We ran PBE+D3(BJ) on Sb at the Se position (site 1 of 4) in Cd3Se2Te in P3m1 (25% Sb-doped) (remark: doubtful) and found that its net spin moment of the cell is 0.168 μB and its largest spin moment on one atom is 0.135 μB.
When Al substituting for Si in Ge3Si in P-4m2 (1 in 8) is calculated with PET-MAD-S 1.6 (machine-learned potential), the substitution energy is -0.04 eV.
When V2TaNbSe8 in P-1 is calculated with HSE06, the calculated band gap is 0.00 eV.
We ran r²SCAN on Sn at the Ga position in Al3GaP2As2 in Pm (1-in-4 replacement) (remark: doubtful) and found that its net spin moment of the cell is 0.029 μB and its largest spin moment on one atom is 0.004 μB.
We ran GGA-PBE on the (100) surface of ScAg2 in I4/mmm (8.9 Å film) and found that its work function is 3.73 eV.
When a (010)-oriented surface of CoRhAs in Pnma (film 7.6 angstroms in thickness) is calculated with GGA-PBE, the density of states within about 0.2 eV of the Fermi level is 1.037 states/eV per atom, the spin polarisation near the Fermi level is -37.14 % and the largest spin moment on one atom is 0.898 μB.
When a neutral vacant Cr site (site 2 of 2) in Cr3Na3GeO8 in P2/m (30-atom host supercell, chemical potentials taken from the elemental phases) is calculated with GGA-PBEsol, the formation energy is 3.84 eV.
When C at the N position (site 3 of 3) in Zr7HfN8 in C2/m (6.25% C-doped) is calculated with GGA-PBE, the lattice constant a is 11.27 Å, the lattice constant b is 6.504 Å, the lattice constant c is 5.625 Å, the mean distance from the doped site to its 6 nearest neighbours is 2.285 Å and the change in volume per atom is 0.511 %.
We ran PBE0 on S at the I position in CsICl2 (caesium dichloroiodide) in R-3m (1-in-8 replacement) and found that its calculated gap between filled and empty levels is 2.215 eV, its net spin moment of the cell is 1 μB and its largest spin moment on one atom is 0.484 μB.
As measured, LaNi5 (P6/mmm) has a volume of 14.46 Å³/atom (diffraction). When CaCu5-type lanthanum pentanickel is calculated with MACE-MPA-0 (machine-learned potential), the volume is 14.4 Å³ per atom.
When a neutral Li interstitial in GeSi5 in P3m1 (24-atom cell, Ge-rich) is calculated with GGA-PBEsol (remark: doubtful: it includes the strain energy of another functional's geometry), the formation energy is 0.12 eV.
We ran PBE+D3(BJ) on a 2D sheet of WSSe in R3m (3-layer slab) (remark: doubtful) and found that its electron affinity is 3.27 eV.
We ran HSE06 on a (11-20)-oriented surface of O3-sodium cobalt oxide in R-3m (film 5.8 angstroms in thickness) and found that its electron affinity is 2.30 eV.
We ran r2SCAN+rVV10 on Bi at the Nb position in WNbS2Se2 in P-6m2 (1-in-4 replacement) and found that its density of states within about 0.4 eV of the Fermi level is 0.325 states/eV per atom.
We ran LAK on Al3NPAs in Imm2 (remark: doubtful: it includes the strain energy of another functional's geometry) and found that its formation energy is -0.66 eV per atom.
When a (110)-oriented surface of CoSbO4 in Imma (film 4.2 angstroms in thickness) is calculated with HSE03, the calculated band gap is 2.59 eV.